Computed values

DFT-r2SCAN run on MnVO2S2 (Pm, monoclinic) (remark: doubtful: it includes the strain energy of another functional's geometry) finished: formation energy = -1.42 eV/atom
DFT-PBE run on ordered Sb2Se1.5Te1.5, 2D form, +2.25% uniaxial strain along a shortest lattice vector finished: transverse in-plane strain ε_trans = -0.569 %
DFT-PBE run on ordered In0.2Ga0.8As (Imm2, orthorhombic), -1% biaxial strain in the (001) plane finished: volume = 24.6 A^3/atom
DFT-PBEsol run on Sb2PAs (P-4m2, tetragonal) finished: volume = 27.7 A^3/atom
DFT-PBEsol run on RuPdGe2 (P2_1, monoclinic) finished: volume = 14.4 A^3/atom
DFT-PBEsol run on WTaSi2 (P-6m2) finished: volume = 15.2 A^3/atom
PBE+D3(BJ) run on CuP2SbSe6 (P-31c, trigonal), +1.6% biaxial strain in the (11-20) plane, other dimensions held (remark: doubtful) finished: directionally averaged hole effective mass (harmonic mean) = 0.475 m0
rev-vdW-DF2 run on LaTiAl4 (P6/mmm, hexagonal), +1.5% uniaxial strain along [11-20] finished: volume = 20.1 A^3/atom
PBE+D4 run on β-tridymite SiO2 (P63/mmc), -3% biaxial strain in the (11-20) plane, other dimensions held finished: average electron effective mass = 0.61 m0 [experimental value: SiO2 (amorphous): electron mass = 0.5 m_e (film, tunnelling effective mass, thermally grown thin oxide, Fowler-Nordheim tunnelling)]
DFT-r2SCAN run on Ta2O5 (I4/mmm, tetragonal) finished: computed Eg (direct) = 2.098 eV [experimental value: Ta2O5 (Amm2): band gap = 4.0 eV (powder, diffuse reflectance)]
DFT-PBE run on alpha-Na2IrO3 finished: lattice constant a = 5.540 angstrom, b = 9.571 angstrom, unit cell dimension c = 5.643 angstrom, calculated density = 6.742 g cm⁻³, average distance from each atom to its closest neighbor = 2.142 angstrom, lattice angle β of the conventional cell = 109.5 ° [experimental value: a = 5.427, b = 9.395, c = 5.614 Å (monoclinic honeycomb, single crystal, x-ray diffraction, on the paper's own axes)]
DFT-PBE run on AuAg9InSn (P4mm, tetragonal), +2% uniaxial strain along [001] finished: DOS within ~0.4 eV of EF = 0.298 states/eV per atom, energy relative to the unstrained structure = 1.315 meV/atom, uniaxial stress (tension positive) = 0.737 GPa
PET-OMat-S (machine-learned potential) run on Mg5ZnSSe5 (Pm, monoclinic) finished: volume = 25.7 A^3/atom
DFT (LDA) run on LiGa (Fd-3m) finished: formation energy = -0.39 eV/atom [experimental value: formation enthalpy = -69 kJ/mol (by direct reaction calorimetry)]
DFT-PBE run on HgAsSe2 (R-3m) finished: volume = 23.9 A^3/atom
DFT-PBEsol run on Ba2SbVO6 (Fm-3m, cubic) finished: magnetic moment = 0.20 Bohr magnetons per atom
DFT-PBEsol run on In2AlSb2As (Imm2) finished: volume = 30.3 A^3/atom
DFT-PBEsol run on ZrW3Si4 (Pmm2, orthorhombic) finished: lattice constant a = 3.099 angstrom, b = 7.632 angstrom, unit cell dimension c = 5.186 angstrom, calculated density = 10.22 g cm⁻³, average distance from each atom to its closest neighbor = 2.544 angstrom
DFT-PBEsol run on FeZn13 (C2/m) finished: lattice constant a = 10.57 angstrom, b = 7.431 angstrom, unit cell dimension c = 4.982 angstrom, calculated density = 7.826 g cm⁻³, average distance from each atom to its closest neighbor = 2.520 angstrom, lattice angle β of the conventional cell = 100.9 ° [experimental value: a = 13.408, b = 7.605, c = 5.074 Å (X-ray diffraction, on the paper's own axes), density = 7.18 g/cm³ (monoclinic)]
DFT-HSE06 run on In5GaSe6, 2D form (remark: doubtful) finished: ionization energy = 6.38 eV
DFT-PBEsol run on KSrZrNbO6 (F-43m, cubic) finished: volume = 13.4 A^3/atom
DFT-PBEsol run on LiVF3 (P6_3/mmc, hexagonal) (remark: not the ground state) finished: formation energy = -2.51 eV/atom
DFT-PBEsol run on Y3Ge6N11 (P4bm, tetragonal), +0.5% biaxial strain in the (001) plane finished: lattice constant a = 10.28 angstrom, unit cell dimension c = 5.094 angstrom, calculated density = 5.281 g cm⁻³, average distance from each atom to its closest neighbor = 1.903 angstrom, shortest N–neighbor distance in the first coordination shell = 1.781 angstrom, distance from N to its farthest first-shell neighbor = 1.868 angstrom
PET-OMAD-S+D3(BJ) (machine-learned potential) run on SnPtS4 (P-3m1, trigonal) (remark: doubtful: it relaxed to a cell whose proportions differ from the given one's by over 8%) finished: VRH shear modulus G = 32.34 GPa, VRH-averaged elastic modulus E = 82.40 GPa, c11 = 172.5 GPa, c12 = 62.61 GPa, c13 = 43.33 GPa, c33 = 45.11 GPa
DFT (LDA) run on ordered Ga0.4Al0.6As (R3m, rhombohedral) finished: average electron effective mass = 0.07 m0
DFT-PBE run on Ni2Ti2N3F3 (R3, rhombohedral) finished: magnetic moment = 0.40 Bohr magnetons per atom
DFT-PBE run on Mg4As2S (P4/mmm) finished: computed bandgap energy = 0.00 eV
revPBE run on rutile HfO2 finished: volume = 13.0 A^3/atom [experimental value: HfO2 (P21/c): volume = 11.53 Å³/atom (diffraction)]
PET-MAD-S 1.6 (machine-learned potential) run on Li4AuInSn2 (R-3m, rhombohedral) finished: formation energy = -0.39 eV/atom
DFT-HSE06 run on ZnSiN2 (R3m, rhombohedral), +1.5% biaxial strain in the (10-10) plane finished: computed Eg (direct) = 1.810 eV
MS2 run on LuCu4Al8 (I4/mmm, tetragonal) finished: DOS within ~0.4 eV of EF = 0.252 states/eV per atom
LAK run on Mn3AuZn4 (Cmmm) finished: magnetic moment = 1.33 Bohr magnetons per atom